PBE gives LuMn3NiB in P6/mmm a volume of 13 Å³ per atom.
PBE gives Ag2 Sc1 in I4/mmm, #139 a volume of 19 Å³ per atom.
PBE gives ordered Zr0.5Ti0.5H in Pmmm, #47 ((010)-plane biaxial strain: +2%) a volume of 12 Å³ per atom.
PBEsol predicts that Al5P4As in Imm2 (-2% uniaxial strain along [100]) has a volume of 21 Å³ per atom.
PBEsol gives NaAg2 in Fd-3m a volume of 20 Å³ per atom. Experiment gives it a volume of 20.72 Å³/atom (diffraction).
PET-OMat-S (machine-learned potential) gives Ru1 Si2 in P6/mmm, #191 a volume of 14 Å³ per atom.
GFN1-xTB (tight binding) predicts that 3R-WS2 in R3m, #160 has a volume of 17 Å³ per atom. In experiments on WS2 (R3m), the volume is 17.74 Å³/atom (diffraction).
PET-OMat-S (machine-learned potential) gives Gd3InN in Pm-3m a volume of 23 Å³ per atom. When it is measured, the volume is 23.00 Å³/atom (diffraction).
rigid-ion Morse (force field) gives ordered Ge0.25Si0.75O2 in C2/m, #12 (uniaxial [001] strain of +1%) a volume of 9 Å³ per atom.
PBEsol predicts that Ge3 Ni2 Pt2 Si1 in Pm, #6 ((001)-plane biaxial strain: +1.5%) has a volume of 15 Å³ per atom.
SevenNet-0+D3(BJ) (machine-learned potential) predicts that ordered Cs0.5Na0.5F in R-3m, #166 has a volume of 19 Å³ per atom.
WC gives Cd2 S2 Se1 Zn1 in I-4m2, #119 ((001)-plane biaxial strain: +1%) a volume of 24 Å³ per atom.
r²SCAN+SOC gives AlBN2 in R3m a volume of 8 Å³ per atom.
PBE+D3(BJ) gives S4 Ti1 V1 in P-3m1, #164 ((0001)-plane biaxial strain: -2.4%) a volume of 16 Å³ per atom.
PBEsol predicts that Hf3 N5 V2 in R-3m, #166 has a volume of 10 Å³ per atom.
rev-vdW-DF2 predicts that Pt2SSe2Te in P3m1 has a volume of 22 Å³ per atom.